Calculated properties

PdAuSn (110) (I4mm), d_slab = 10.0 Å by HSE → calculated bandgap energy 0.0 eV
Cu2ZnSiSe2Te2 (Fmm2) by PET-OMAD-S (machine-learned potential) → V/N 23 Å³ per atom
Pb4SnSe4Te (Cm) by SCAN → calculated largest energy gap near the Fermi level 0.470 eV, calculated occupied-unoccupied gap 0.470 eV [lab value: Pb4SnSe4Te (alloy, Fm-3m): band gap 0.14 eV (300 K, handbook value)]
CoPdSb2 (10-10) (P-3m1), d_slab = 13.7 Å by GGA-PBEsol → work function 4.7 eV
CaIn6Sn (P4/mmm), substitutional Mg on the In site (MgIn) (site 1 of 2), substitution level 1/24 by r²SCAN+D3(BJ) (remark: doubtful) → electronic DOS in a window of about ±0.4 eV centered on the Fermi energy 0.403 states/eV per atom
Rb2AgVSe4 (Fddd), W substituting for V, 1 in 4 by r²SCAN → total magnetic moment per cell 1 μB, max. atomic spin moment ms 1.019 μB
L12 Mn3Sb (Pm-3m), (111) surface, 4.3 Å film by rev-vdW-DF2 → work function 4.4 eV
Ta3AlC2 (P63/mmc), substitutional Mg on the Al site (MgAl), substitution level 1/8 by SCAN+rVV10 → electronic DOS in a window of about ±0.4 eV centered on the Fermi energy 0.235 states/eV per atom
In7GaP7As (Pm), neutral In vacancy (site 5 of 7), 32-atom cell by GGA-PBEsol (remark: doubtful: the moment doesn't fit the electron count, so bands are partly filled on this k-mesh) → calculated largest energy gap near the Fermi level 0.367 eV, calculated occupied-unoccupied gap 0.000 eV
LiCuIn2S4 (I-4), neutral Li vacancy, 40-atom cell, from the pure elements by SevenNet-0+D3(BJ) (machine-learned potential) → formation enthalpy 2.6 eV
IrGeSe (P-1), neutral Ge on the Ir site (GeIr), 36 atoms/cell by GGA-PBEsol → calculated largest energy gap near the Fermi level 0.286 eV, calculated occupied-unoccupied gap 0.000 eV
CoPt4Ni3 (C2/m), neutral Ni on the Pt site (NiPt) (next to 6 Ni and 6 Pt), 24-atom simulation cell, with respect to the elemental phases by r²SCAN → formation enthalpy 0.3 eV
BaAgBiS3 (100) (P21/m), d_slab = 8.2 Å by optB88-vdW → CBM depth below vacuum 4.9 eV
Ga3Al3N4P2 (P-4m2) by HSE → calculated largest energy gap near the Fermi level 1.319 eV, calculated occupied-unoccupied gap 1.319 eV
Sn2SSe3 (Cm), sheet, 1 layer by r²SCAN+D3(BJ) → cleavage energy Ecl 0.3 J m⁻²
La2AgAl7 (P4mm), substitutional Ga on the Al site (GaAl) (site 4 of 5), substitution level 1/28 by GGA-PBEsol → electronic DOS in a window of about ±0.4 eV centered on the Fermi energy 0.390 states/eV per atom
RhSn4 (110) (Ccce), d_slab = 11.1 Å by MS-PBEl (remark: doubtful: it includes the strain energy of another functional's geometry) → surface energy γ 0.7 J m⁻²
ZnCdO2 (Cm) by r²SCAN → mean Zn–neighbor distance (4 nearest neighbors) 1.975 Å, mean Cd–neighbor distance (4 nearest neighbors) 2.199 Å
La2Ni2GeAs (P-6m2), substitutional In on the Ge site (InGe), substitution level 1/4 by r²SCAN → substitution energy E_sub 1.4 eV
Al2SeSTe (Cc) by GGA-PBEsol → transverse sound velocity vt of the polycrystalline aggregate 2.236 km s⁻¹, Debye temperature from elastic constants 247.3 K
Sr2CuSi2O7 (P-421m) by r²SCAN → max. atomic spin moment ms 0.708 μB
Mg3ZnO4 (Cm), (010) surface, 8.2 Å film by HISS → CBM depth below vacuum 2.2 eV
Ag2Te2S (C2/m) by SG4 → V/N 26 Å³ per atom
Ti4Au4Al3Tl (P-43m) by GGA-PBEsol (remark: doubtful) → low-frequency dielectric constant 31